DFT results

crystal; space group; system; theory; result; observed
cubic Te; Pm-3m; -; PBEsol; "unit cell dimension a 3.152 Å; calculated density 6.764 g/cm^3; ⟨dNN⟩ 3.152 Å; distance from tellurium to the closest atom in its first coordination shell 3.152 Å; distance from tellurium to the furthest atom in its first coordination sphere 3.152 Å"; Te (rhombic): density 6.24 g/cm³ (293 K)
monoclinic ordered BeZnTe0.5Se1.5; Pm; (100)-plane biaxial strain: -2%; r²SCAN; "unit cell dimension a 6.506 Å; b-axis lattice constant 3.805 Å; lattice parameter c 6.650 Å; calculated density 5.178 g/cm^3; ⟨dNN⟩ 2.310 Å; distance from selenium to the closest atom in its first coordination shell 2.234 Å"; -
orthorhombic CaAgCuSi2; F222; -; r²SCAN; "unit cell dimension a 5.866 Å; b-axis lattice constant 5.870 Å; lattice parameter c 10.22 Å; calculated density 5.053 g/cm^3; ⟨dNN⟩ 2.557 Å; mean separation ⟨d⟩ between silver and its 4 closest neighbors 2.501 Å"; -
rhombohedral Lu2C3N6; R32; -; r²SCAN; "unit cell dimension a 6.222 Å; lattice parameter c 14.92 Å; calculated density 4.679 g/cm^3; ⟨dNN⟩ 1.412 Å; mean separation ⟨d⟩ between lutetium and its 6 closest neighbors 2.305 Å"; a = 6.273, c = 14.681 Å (293 K, diffraction)